Calculated properties

1. RbCeS2 (space group R-3m): DFT-r2SCAN volume per atom 30 Å³/atom; vs experimental value: volume = 29.77 Å³/atom (293 K, diffraction)
2. Ag2GeSSe2 (space group Imm2): TASK D(E) averaged from about 0.2 eV below to about 0.2 eV above EF 0.069 states/eV per atom
3. Na2TeBr3Cl3 (space group Cm): HSE12 computed bandgap 3.3 eV
4. LiTlRuH6 (space group P312): DFT-r2SCAN hole eff. mass (directional harmonic avg.) 0.474 m0
5. CdSiAsN (space group I212121): PBEsol+D3(BJ) computed bandgap 0.0 eV
6. SiC (silicon carbide) (space group Pnnm), under 9 GPa: DFT-r2SCAN (remark: without LO-TO splitting) highest optical phonon frequency at Γ 963 cm-1; vs experimental value: SiC (3-layer polytype, F-43m) at ambient pressure: highest zone-centre phonon = 795 cm⁻¹ (Raman)
7. Au2In (space group Cmcm): DFT (LDA) volume per atom 19 Å³/atom
8. MgHgO2 (space group R-3m), under 8 GPa: HSEsol volume per atom 12 Å³/atom
9. ScGaAl2N4 (space group Cmmm), under 12 GPa: r2SCAN+rVV10 volume per atom 9 Å³/atom
10. Nb3Pd (space group Cmmm): v2-sregTM D(E) averaged from about 0.2 eV below to about 0.2 eV above EF 0.847 states/eV per atom, average Fermi velocity 4.539 10⁵ m/s
11. Ba6SnS8 (space group Fm-3m): DFT-PBEsol electron effective mass m* 0.41 m0
12. Li2HfI6 (space group R-3): r2SCAN+D3(BJ) lowest zone-center optical phonon frequency (negative if imaginary) 51.68 cm-1